{"compound": "CoSn2", "space_group": "Fm-3m", "measured": "CoSn2 (I4/mcm): volume 18.42 Å³/atom (diffraction)", "method": "r2SCAN+rVV10+SOC", "volume per atom [Å^3/atom]": 19.0}
{"compound": "Ba3Ti2Se6", "space_group": "I4/mmm, no. 139", "system": "lattice fixed to that of Ba3Ti2S6", "method": "MACE-MPA-0 (machine-learned potential)", "remark": "without LO-TO splitting", "highest phonon wavenumber at q = 0 (without LO–TO splitting) [cm⁻¹]": 288}
{"compound": "TaCr7", "space_group": "I4/mmm", "method": "PET-OMat-S (machine-learned potential)", "remark": "without LO-TO splitting", "highest phonon wavenumber at q = 0 (without LO–TO splitting) [cm⁻¹]": 319}
{"compound": "TlInCl3", "space_group": "R3, no. 146", "system": "(0001) in-plane biaxial strain of -0.75%", "method": "DFT (PBEsol)", "ε⊥ (normal to the (0001) plane) [%]": 1.456}
{"compound": "Sr3GeN3", "space_group": "R-3", "method": "r2SCAN+SOC", "formation energy from the elements [eV/atom]": -0.81}
{"compound": "WMoRh2", "space_group": "P4/mmm", "method": "r2SCAN meta-GGA", "volume per atom [Å^3/atom]": 14.6}
{"compound": "Ba2SrZn", "space_group": "P4/mmm, no. 123", "method": "DFT (PBEsol)", "direction-averaged ρλ [10⁻¹⁶ Ω m²]": 19.72, "basal-plane ρλ [10⁻¹⁶ Ω m²]": 17.61, "ρλ along the c-axis [10⁻¹⁶ Ω m²]": 25.93, "VRH Poisson's ratio": 0.221, "isotropic aggregate VP [km s⁻¹]": 2.628, "vt (polycrystal) [km s⁻¹]": 1.573}
{"compound": "α-ThSi2-type LaGe2", "space_group": "I4_1/amd, no. 141", "method": "DFT (PBEsol)", "volume per atom [Å^3/atom]": 23.3}
{"compound": "GaB2P2Sb", "space_group": "P3m1, no. 156", "system": "5 GPa", "method": "r2SCANh", "calculated smallest valence-to-conduction band gap at the same k-point [eV]": 1.255}
{"compound": "cubic ReO3", "space_group": "Pm-3m", "measured": "volume 13.02 Å³/atom (diffraction)", "method": "vdW-DF", "volume per atom [Å^3/atom]": 13.8}
{"compound": "Cd3ZnHgSe3Te2", "space_group": "Cm, no. 8", "method": "r2SCAN+D4", "remark": "doubtful: it includes the strain energy of another functional's geometry", "ΔE_mix vs. Cm Cd3Zn2Se3Te2 and Cm Cd3Hg2Se3Te2 [meV atom⁻¹]": -1.542}
{"compound": "Au3AsS4", "space_group": "Pmn2_1, no. 31", "method": "HSE06 hybrid DFT", "remark": "doubtful: it relaxed to a cell whose proportions differ from the given one's by over 8%", "calculated band gap [eV]": 0.53}